{"compound": "body-centered tetragonal In", "method": "PET-OMAD-S (machine-learned potential)", "remark": "doubtful", "V/N [Å3/atom]": 26, "observed": "volume = 26.02 Å³/atom (diffraction)"}
{"compound": "rock-salt CsF", "space_group": "Fm-3m", "system": "at 1 GPa", "method": "HSE06@PBE", "theoretical band gap [eV]": 7.5, "observed": "CsF (Fm-3m) at ambient pressure: band gap = 10.0 eV"}
{"compound": "TaNbN2", "space_group": "P-6m2", "method": "MS2", "N(E_F) [states/eV per atom]": 0.175, "average electron speed at the Fermi level [10⁵ m/s]": 4.567}
{"compound": "Cu2NCl", "space_group": "C2", "method": "DFT (PBEsol)", "density of electronic states g(E) within roughly 0.2 eV on either side of the Fermi level [states/eV per atom]": 0.439, "average electron speed at the Fermi level [10⁵ m/s]": 3.666}